First-principles data

[HSE] LaSO (space group I4/mmm, tetragonal): computed band gap = 3.1 eV; vs observed: LaSO (Cmce): optical gap 2.56 eV (the onset of absorption within the sulphur pairs, at an unstated temperature, by diffuse reflectance, on a powder)
[GGA-PBEsol] CaPdAl6 (space group P4/mmm, tetragonal): DOS near E_F (about ±0.2 eV) = 0.297 states/eV per atom, polycrystalline shear modulus in the Voigt-Reuss-Hill approximation = 37.81 GPa, E_Hill = 97.96 GPa, elastic modulus C11 = 129.7 GPa, elastic modulus C12 = 37.96 GPa, elastic modulus C13 = 65.51 GPa
[CHGNet 0.3.0+D3(BJ) (machine-learned potential)] 4H-GaSe, -1% uniaxial strain parallel to [11-20] (remark: without LO-TO splitting): highest phonon wavenumber at q = 0 (without LO–TO splitting) = 211 1/cm; vs observed: unstrained GaSe (ε, P-6m2): highest zone-centre phonon 308 cm⁻¹ (298 K, A1' mode, Raman)
[r2SCAN+rVV10] SiSb2S4 (space group R-3m, rhombohedral): average volume per atom = 22 Å3/atom